Calculated properties

Crystal	Symmetry	System	Method	Remark	Result	experiment
GeSi2O6	C2	-	LAK	-	computed Eg 5.51 eV	-
PdNi	P-3m1	-3% isotropic strain within the (0001) plane	MACE-MPA-0 (machine-learned potential)	-	strain energy Es 28.25 meV per atom; half-trace of the in-plane stress tensor (compression negative) -12.31 GPa	-
ordered Mg0.5Zn0.5O	Cm	-	DFT (PBEsol)	-	computed Eg 1.90 eV	Mg0.5Zn0.5O (alloy, P63mc): band gap 4.5 eV (film)
GeSi5C6	P3m1	using the PbSi5C6 cell parameters	DFT (PBE)	-	computed Eg (direct) 3.098 eV	-
cubic Rb2SiF6	-	ε_[001] = +1%, uniaxial	DFT (PBE)	-	average volume per atom 18.0 A^3/atom	-
ordered Sn0.1Ge0.9	R3m	-	DFT (PBEsol)	-	average volume per atom 24.0 A^3/atom	-
Sn5Si7	Cm	-1% isotropic strain within the (001) plane	DFT (PBEsol)	-	average volume per atom 25.1 A^3/atom	-
ordered Nb0.5Ta0.5Mo	P4/mmm	-	DFT (PBEsol)	-	enthalpy of formation -0.16 eV per atom	-
Hf2Mo2CN	Cmmm	-	WC	-	DOS near EF (about ±0.2 eV) 0.599 states/eV per atom	-
B1 TiC	-	-0.75% isotropic strain within the (001) plane	GFN1-xTB (tight binding)	-	strain energy Es 1.728 meV per atom; half-trace of the in-plane stress tensor (compression negative) -3.914 GPa	-
KNbSe2	P63/mmc	-3% biaxial strain in the (0001) plane, other dimensions held	r2SCAN meta-GGA	-	computed Eg 0.98 eV	-
hcp Rh	P63/mmc	+2.4% uniaxial strain along [11-20]	DFT (PBE)	without LO-TO splitting	ω_max(Γ) 238 1/cm	-
ZrSnSSe3	P3m1	+1.2% isotropic strain within the (0001) plane	rev-vdW-DF2	-	CBM effective mass 0.43 m_0	-
Na2SO	P-6m2	at a pressure of 5 GPa	DFT (PBE)	-	average volume per atom 15.8 A^3/atom	-
K2TaNbO6	R3m	at 4 GPa	HSE06 hybrid DFT	-	computed Eg (direct) 3.391 eV	-
CuSbF2Br2	Pmn2_1	-	PBEsol+D3(BJ)	doubtful: it includes the strain energy of another functional's geometry	enthalpy of formation -1.17 eV per atom	-
SnSi3C2Ge2	Pmm2	-	DFT (PBEsol)	-	DOS near EF (about ±0.2 eV) 0.299 states/eV per atom	-
LaScO3	P-3m1	on the lattice of LaYO3	DFT (PBEsol)	without LO-TO splitting	ω_max(Γ) 607 1/cm	-
Pd2Ni2GeSi3	Pm	-1% isotropic strain within the (001) plane	SevenNet-l3i5 (machine-learned potential)	-	strain energy Es 1.188 meV per atom; half-trace of the in-plane stress tensor (compression negative) -1.348 GPa	-
Mg2Zn2SeTe3	Fmm2	-	PET-OMAD-S (machine-learned potential)	-	average volume per atom 28.9 A^3/atom	-
Ga3RuC4	Immm	-	r2SCAN meta-GGA	-	average volume per atom 11.7 A^3/atom	-
NiO2	-	2D slab, +3% in-plane biaxial strain	DFT (PBEsol)	-	EA 6.82 eV	-
AlBN2	P3m1	-2% uniaxial strain along [11-20]	PBEsol+D3(BJ)	-	average volume per atom 8.0 A^3/atom	-
Al3S4	Fd-3m	-	vdW-DF-C09	-	computed Eg 0.00 eV	-
YZnGaO4	R3m	-0.8% biaxial strain in the (10-10) plane	BLYP	doubtful	mh* (harmonic average over directions) 1.691 m_0	-
VMoN2	P6_3/mmc	-	DFT (PBE)	-	DOS near EF (about ±0.2 eV) 0.308 states/eV per atom	-
CoNi2B3	Amm2	-	PET-OMat-S (machine-learned potential)	-	lowest optical-branch frequency at the BZ center (negative for an imaginary mode) 135.1 1/cm	-
HfZrNbN3	Imm2	-	DFT-LDA	-	DOS near EF (about ±0.2 eV) 0.331 states/eV per atom	-
SrCaRu2O6	I-42m	-	r²SCAN+rVV10	doubtful: it includes the strain energy of another functional's geometry	enthalpy of formation -2.08 eV per atom	-
FeO	P4_2/mmc	using the CuO cell parameters	optB88-vdW	-	magnetic moment per atom 1.33 Bohr magnetons per atom	-
NaCrSe2	R-3m	ε_[1-100] = -1.5%, uniaxial	DFT-LDA	doubtful	mh* (harmonic average over directions) 2.488 m_0	-
WTiO4	Cmmm	shear strain of +1.5% between the [010] and [100] directions	DFT (PBEsol)	-	computed Eg 0.00 eV	-